First-principles data

When strontium palladium phosphide (SrPdP) [I41md, tetragonal] (-1% strain applied along the [100] axis) is calculated with MACE-MPA-0 (machine-learned potential), the cell volume per atom is 22 Å³ per atom. We ran mBEEF on Ga3In2As4Sb [Imm2, orthorhombic] and found that its cell volume per atom is 26 Å³ per atom. We ran PET-MAD-S 1.6+D3(BJ) (machine-learned potential) on CsGeTlCl6 [P312, trigonal] and found that its cell volume per atom is 35 Å³ per atom. Experiment gives unstrained VRh (P4/mmm) a volume of 13.58 Å³/atom (diffraction). When VRh [Cmmm] (+4.5% biaxial strain in the (100) plane) is calculated with SevenNet-0 (machine-learned potential), the cell volume per atom is 14 Å³ per atom. We ran DFT-PBEsol on the Ti-Co-Al compound TiCo2Al2 [I4/mmm, tetragonal] and found that its cell volume per atom is 13 Å³ per atom. We ran DFT-r2SCAN on the Co-Ag-Al compound Co2AgAl [P3m1, trigonal] (+1% strain applied along the [1-100] axis) and found that its cell volume per atom is 13 Å³ per atom. We ran DFT-PBEsol on the Nb-Mo compound NbMo2 [P4/nmm, tetragonal] and found that its cell volume per atom is 16 Å³ per atom. When the Y-Zr-Ir-Al compound YZrIr2Al [I-4m2, tetragonal] (-2.4% strain applied along the [001] axis) is calculated with DFT-PBEsol, the cell volume per atom is 19 Å³ per atom. When TiIr (P4/mmm) is measured, the volume is 15.21 Å³/atom (diffraction). When TiIr [Pm-3m] is calculated with DFT-HSE06, the cell volume per atom is 15 Å³ per atom. When GeSi5C2 [Amm2, orthorhombic] is calculated with DFT (LDA), the cell volume per atom is 15 Å³ per atom. In the lab, unstrained CaMgC2O6 (R-3) shows a volume of 10.71 Å³/atom (diffraction). We ran vdW-DF3-opt1 on dolomite (CaMgC2O6) (+0.5% strain applied along the [0001] axis) and found that its cell volume per atom is 11 Å³ per atom. As measured, PdCu3 (Pm-3m) at ambient pressure has a volume of 12.56 Å³/atom (diffraction). We ran PET-MAD-S 1.6 (machine-learned potential) on L12 PdCu3 [Pm-3m] (at 4.5 GPa) and found that its cell volume per atom is 12 Å³ per atom. We ran DFT-PBEsol on CdZn4S3Se2 [R3m, rhombohedral] and found that its cell volume per atom is 21 Å³ per atom. We ran DFT-r2SCAN on AlB2P3 [P3m1, trigonal] and found that its cell volume per atom is 14 Å³ per atom. When CuCoS2 [P21/m] is calculated with N12, the cell volume per atom is 16 Å³ per atom. We ran DFT-HSE06 on the Sc-Pt-Zn compound ScPt2Zn [I4/mmm, tetragonal] (-1.5% strain applied along the [100] axis) and found that its cell volume per atom is 16 Å³ per atom. We ran MACE-MPA-0 (machine-learned potential) on scandium gallium aluminum nitride (ScGaAlN3) [Imm2, orthorhombic] and found that its cell volume per atom is 10 Å³ per atom. We ran AM05 on the Ta-Ru-Al compound Ta4Ru3Al [P4/mmm, tetragonal] and found that its cell volume per atom is 16 Å³ per atom. When Sc6SnSi2Te3 [C2/m, monoclinic] is calculated with PET-OMAD-S (machine-learned potential), the cell volume per atom is 23 Å³ per atom. We ran ωB97X on Sr2SeF2 [I4/mmm, tetragonal] and found that its cell volume per atom is 21 Å³ per atom. We ran DFT-HSE06 on magnesium silicon arsenide [Pna21, orthorhombic] and found that its cell volume per atom is 24 Å³ per atom. When vanadium cobalt carbide (V2CoC) [R3m, rhombohedral] is calculated with PET-OMat-S (machine-learned potential), the cell volume per atom is 11 Å³ per atom. When MgGaScSe2Te2 [C2] is calculated with DFT-PBEsol, the cell volume per atom is 30 Å³ per atom. We ran r2SCAN+SOC on the Ba-Sr-Zn-In compound BaSr3Zn4In4 [Pm, monoclinic] and found that its cell volume per atom is 27 Å³ per atom. When CaCd2As2 (P-3m1) is measured, the volume is 23.99 Å³/atom (diffraction). We ran DFT (LDA) on CaCd2As2 [P-3m1] and found that its cell volume per atom is 23 Å³ per atom. We ran DFT-r2SCAN on CuGe2Te3 [Imm2, orthorhombic] and found that its cell volume per atom is 25 Å³ per atom. When AuSbSe2 [R-3m] is calculated with DFT (LDA), the cell volume per atom is 30 Å³ per atom. We ran DFT (LDA) on chalcopyrite ZnGeSb2 ((001) in-plane biaxial strain of +1.5%) and found that its cell volume per atom is 28 Å³ per atom. We ran DFT-PBEsol on Sc6As3Te2Se [C2/m, monoclinic] and found that its cell volume per atom is 21 Å³ per atom. When copper niobium fluoride (CuNbF6) [Fm-3m, cubic] is calculated with DFT-HSE06, the cell volume per atom is 18 Å³ per atom. We ran optB88-vdW on Be2Zn2TeSe3 [Pm] (-1% biaxial strain in the (100) plane) and found that its cell volume per atom is 21 Å³ per atom. We ran LAK on the Mo-Mn-Fe-Al compound MoMnFeAl [P4mm, tetragonal] and found that its cell volume per atom is 13 Å³ per atom.